Simulation summary

| Compound | Space group | System | measured | Theory | Remark | Result |
|---|---|---|---|---|---|---|
| HfPd2Al | P4/mmm | - | - | LAK | - | heat of formation -0.63 eV/atom |
| NaScPb2O6 | R3 | - | - | DFT-PBEsol | doubtful | ε(0) 16.2 |
| Ca2Sn3Al | Cm, no. 8 | on the lattice of Ca2Ga3Al | - | hybrid DFT (HSE06) | - | DOS near E_F (about ±0.2 eV) 0.368 states/eV per atom |
| pyrochlore Sc2Si2O7 | Fd-3m, no. 227 | - | - | r2SCAN+D3(BJ)-ATM | - | ε(0) 21.7 |
| MgHgSe2 | Pmn2_1, no. 31 | - | - | PBEsol+D3(BJ) | - | calculated E_g 0.36 eV |
| Cs2CaCd2S4 | C2/m, no. 12 | +1.2% uniaxial strain along [100] | - | DFT (r2SCAN) | - | lowest zone-centre optic mode frequency (negative when imaginary) 40.58 cm-1; ε_∞ (isotropic average) 4.232; n_∞ (orientational average) 2.057 |
| ZnCd4S2Te3 | R3m | - | - | hybrid DFT (HSE06) | - | lowest zone-centre optic mode frequency (negative when imaginary) 24.16 cm-1 |
| Ba5TeSe4 | Immm, no. 71 | - | - | rev-vdW-DF2 | - | directionally averaged hole effective mass (harmonic mean) 0.479 m_0 |
| Sc2N | P6_3mc, no. 186 | - | - | BEEF-vdW | - | V/N 16.2 Å³/atom |
| Sc3ZnS | Pm-3m, no. 221 | - | - | DFT (LDA) | - | lowest zone-centre optic mode frequency (negative when imaginary) 48.78 cm-1 |
| CsSbCl6 | R-3, no. 148 | -2.4% biaxial strain in the (0001) plane | - | hybrid DFT (HSE06) | - | calculated E_g 3.36 eV |
| 1T-VS2 | P-3m1 | - | - | DFT (r2SCAN) | - | DOS near E_F (about ±0.2 eV) 0.339 states/eV per atom; average Fermi velocity 1.532 10⁵ m/s; near-E_F spin polarization 67.88 %; largest local magnetic moment (spin contribution) 1.089 μB |
| ScHfIrRh | F-43m | - | - | DFT (r2SCAN) | - | calculated E_g 0.00 eV |
| BaAg3Ga | I4mm, no. 107 | - | - | r2SCAN-L | - | DOS near E_F (about ±0.2 eV) 0.523 states/eV per atom |
| In2Al2PAs3 | P3m1, no. 156 | - | - | SOGGA | - | V/N 24.5 Å³/atom |
| Hf2InC | R3m, no. 160 | - | - | DFT-PBEsol | - | ρ_0λ within the basal plane 15.60 10⁻¹⁶ Ω m²; c-axis resistivity–mean free path product 148.4 10⁻¹⁶ Ω m² |
| La2FeAlO6 | I4/m, no. 87 | +3% biaxial strain in the (001) plane, other dimensions held | - | PBEsol+U | not the ground state | magnetic moment per atom 0.50 μB per atom |
| PtAu5 | Cmmm, no. 65 | - | - | hybrid DFT (HSE06) | - | V/N 17.1 Å³/atom |
| Rb2InBiIBr5 | P1, no. 1 | - | - | hybrid DFT (HSE06) | - | calculated minimum vertical band gap 1.537 eV |
| B2PAs | P-4m2 | +1.5% biaxial strain in the (100) plane | - | GFN1-xTB (tight binding) | - | strain energy 6.613 meV atom⁻¹; average in-plane normal stress (+ tensile, − compressive) 5.497 GPa |
| Mg4Sc4ZnCu | Cmmm, no. 65 | - | - | hybrid DFT (HSE06) | - | heat of formation -0.15 eV/atom |
| SrMg5 | P6/mmm | - | - | AM05 | - | K_0 31 GPa |
| RbMg4As3 | P4/mmm | - | - | DFT-PBEsol | - | calculated E_g 0.99 eV |
| Nb4PdAg | Cmmm, no. 65 | - | - | WC | - | DOS near E_F (about ±0.2 eV) 0.585 states/eV per atom |
| SrLa2Se2F4 | I4/mmm, no. 139 | - | - | SevenNet-0+D3(BJ) (machine-learned potential) | - | lowest zone-centre optic mode frequency (negative when imaginary) 48.77 cm-1 |
| In2GaPSb2 | P3m1 | - | - | PET-OMat-S (machine-learned potential) | without LO-TO splitting | highest Γ-point phonon frequency 287 cm-1 |
| L10 NiFe | P4/mmm | -3% uniaxial strain along [100] | unstrained Fe0.5Ni0.5 (alloy, Fm-3m): saturation moment per atom 1.69 μB (experimental value quoted from Swartzendruber et al.) | hybrid DFT (HSE06) | - | magnetic moment per atom 2.05 μB per atom |
| Al4As3Sb | Pmm2, no. 25 | +1% biaxial strain in the (001) plane | - | DFT (r2SCAN) | - | a 4.143 Å; b 8.296 Å; unit-cell edge length c 5.740 Å; density 3.825 g/cm3; average nearest-neighbor distance ⟨d_NN⟩ 2.495 Å; minimum first-shell distance around Al 2.458 Å |
| Pb2SSe | P-4m2, no. 115 | - | PbS0.5Se0.5 (alloy, Fm-3m): band gap 0.33 eV (300 K) | GW (G0W0 from PBEsol) | - | calculated minimum vertical band gap 1.118 eV |
| W3Mo | P4/mmm, no. 123 | - | - | PET-OMAD-S (machine-learned potential) | without LO-TO splitting | highest Γ-point phonon frequency 233 cm-1 |
| WV4C5 | P-6m2, no. 187 | - | - | hybrid DFT (HSE06) | - | DOS near E_F (about ±0.2 eV) 0.648 states/eV per atom |
| RuRhPtAl3 | Amm2, no. 38 | +3% biaxial strain in the (001) plane, other dimensions held | - | r2SCAN+SOC | - | DOS near E_F (about ±0.2 eV) 0.228 states/eV per atom |